AM05 run on Y4Au3Zn intermetallic (space group P4/mmm) finished: ΔE_f = -0.72 eV atom⁻¹
r²SCAN+D3(BJ) run on N (space group Cmcm), +3% uniaxial strain along [010] (remark: doubtful: two programs disagree under rev-vdW-DF2) finished: cell volume per atom = 19.8 Å3/atom
DFT-PBEsol run on rubidium gold copper selenide Rb2AuCuSe2 (space group C2/m), +2% uniaxial strain along [001], other dimensions held finished: min. optical phonon freq. at Γ (imag. as negative) = 23.76 cm⁻¹, average electronic part of the relative permittivity = 4.945, long-wavelength refractive index n_∞ averaged over polarisation directions = 2.224
DFT (r2SCAN) run on tetragonal InTlTe2 (space group I4/mcm), at 3 GPa finished: lattice constant a = 8.320 angstrom, c = 7.123 angstrom, theoretical density = 7.737 g/cc, average nearest-neighbour interatomic distance = 2.987 angstrom, shortest In–neighbor distance in the first coordination shell = 2.807 angstrom, maximum first-shell bond length around indium = 2.807 angstrom [lab value: InTlTe2 (I4/mcm) at ambient pressure: a = 8.494 Å]
HSE06+D3(BJ) run on CGa4Cl6O (space group R3m) finished: min. optical phonon freq. at Γ (imag. as negative) = -61.87 cm⁻¹
DFT (r2SCAN) run on CdSiO3 (space group R-3) finished: computed VBM–CBM gap = 3.04 eV [lab value: CdSiO3 (P21/c): band gap = 5.1 eV (powder, 10 K, synchrotron UV-VUV luminescence excitation edge)]
HSEsol run on Ga2In2AsP2Sb (space group P2), at 2 GPa finished: computed smallest valence-to-conduction band gap at the same k-point = 0.611 eV
hybrid DFT (HSE06) run on Ba2Ga (space group I4/mcm) finished: cell volume per atom = 44.7 Å3/atom
r²SCAN+D3(BJ) run on cesium gold iodide Cs3Au2I (space group Immm) (remark: doubtful: it includes the strain energy of another functional's geometry) finished: ΔE_f = -0.81 eV atom⁻¹
r²SCAN+SOC run on copper zinc tungsten arsenide CuZn2WAs4 (space group I-42m) finished: cell volume per atom = 22.2 Å3/atom
rVV10 run on TiSe3 (space group Cmcm), on the lattice of TiS3 finished: average nearest-neighbour interatomic distance = 2.522 angstrom, first-shell ⟨d⟩ at the Se site = 2.594 angstrom
DFT (r2SCAN) run on strontium lead oxide Sr4PbO5 (space group I4) finished: min. optical phonon freq. at Γ (imag. as negative) = 64.51 cm⁻¹
DFT (r2SCAN) run on magnesium copper zinc oxide MgCuZn3O5 (space group Imm2) finished: density of electronic states g(E) within roughly 0.2 eV on either side of the Fermi level = 0.216 states/eV per atom, spin polarisation near the Fermi level = -99.55 %, maximum local spin moment = 0.635 μ_B
DFT (r2SCAN) run on Li2GaVO4 (space group I-4) finished: ΔE_f = -2.26 eV atom⁻¹
SOGGA run on Ti3WCN (space group Amm2) finished: density of electronic states g(E) within roughly 0.2 eV on either side of the Fermi level = 0.508 states/eV per atom
hybrid DFT (HSE06) run on Y3PdZn2 intermetallic (space group P4/mmm) finished: cell volume per atom = 22.6 Å3/atom
hybrid DFT (HSE06) run on Pd2AuCu3 intermetallic (space group P4/mmm) finished: ΔE_f = -0.20 eV atom⁻¹
DFT-PBEsol run on strontium magnesium oxide Sr2Mg3O5 (space group Immm) finished: computed VBM–CBM gap = 1.86 eV
SevenNet-l3i5+D3(BJ) (machine-learned potential) run on NaGeSb (space group R3m) (remark: doubtful: it relaxed to a cell whose proportions differ from the given one's by over 8%) finished: ΔE_f = -0.17 eV atom⁻¹
DFT-PBEsol run on HgZn4SeTe4 (space group R3m) finished: min. optical phonon freq. at Γ (imag. as negative) = 20.16 cm⁻¹, basal-plane (⊥ c) lattice thermal conductivity at T = 300 K = 2.575 W/(m·K)
DFT (r2SCAN) run on HgAl4Sb4S (space group R3m) finished: elastic stiffness constant C13 = 30.17 GPa, elastic stiffness constant C33 = 108.6 GPa, elastic stiffness constant C44 = 25.60 GPa, Poisson's ratio (Hill) = 0.274, speed of sound (longitudinal, polycrystalline) = 4.421 km s⁻¹, speed of sound (shear waves, polycrystal) = 2.465 km s⁻¹
optPBE-vdW run on calcium aluminum carbide CaAl2C2 (space group P-3m1) finished: bulk modulus = 124 GPa
PET-OMat-S (machine-learned potential) run on LaIr intermetallic (space group P6_3/mmc) finished: cell volume per atom = 25.4 Å3/atom
DFT (r2SCAN) run on MgHfGa6 intermetallic (space group P4/mmm) finished: density of electronic states g(E) within roughly 0.2 eV on either side of the Fermi level = 0.325 states/eV per atom
DFT (r2SCAN) run on coesite (SiO2), +2.4% biaxial strain in the (100) plane, other dimensions held finished: min. optical phonon freq. at Γ (imag. as negative) = 79.08 cm⁻¹, average electronic part of the relative permittivity = 2.503, long-wavelength refractive index n_∞ averaged over polarisation directions = 1.582 [lab value: unstrained SiO2 (coesite, monoclinic, C2/c): refractive index = 1.599 (at 589 nm); unstrained SiO2 (phase not stated): electronic permittivity = 2.3 (square of refractive index)]
DFT-PBEsol run on Ir4Pt2NiRhAl4 (space group I4mm) finished: density of electronic states g(E) within roughly 0.4 eV on either side of the Fermi level = 0.864 states/eV per atom, Voigt–Reuss–Hill shear modulus = 93.56 GPa, E_VRH = 249.0 GPa, energy relative to the composition-weighted average of Ir2PtNiAl2 and Ir2PtRhAl2 in their P4mm forms = 16.35 meV atom⁻¹, Poisson's ratio (Hill) = 0.331, speed of sound (longitudinal, polycrystalline) = 5.034 km s⁻¹
vdW-DF2 run on sodium copper sulfide NaCuS (space group P6_3/mmc) (remark: without LO-TO splitting) finished: highest optical phonon frequency at Γ = 202 cm⁻¹
r²SCAN+rVV10 run on gamma''-NbNi3 (space group I4/mmm) finished: cell volume per atom = 11.9 Å3/atom [lab value: volume = 12.14 Å³/atom (diffraction)]
DFT (r2SCAN) run on HgAgNaGeSSe3 (space group P1) finished: frequency of the highest optical mode at Γ in the computed cell = 363.8 cm⁻¹
optB86b-vdW run on L12 GaFe3 (space group Pm-3m) (remark: without LO-TO splitting) finished: highest optical phonon frequency at Γ = 295 cm⁻¹
DFT-PBEsol run on TiSiC2 (space group R3m) (remark: without LO-TO splitting) finished: highest optical phonon frequency at Γ = 755 cm⁻¹
DFT (r2SCAN) run on In3Al3P5As (space group P3m1) (remark: without LO-TO splitting) finished: highest optical phonon frequency at Γ = 450 cm⁻¹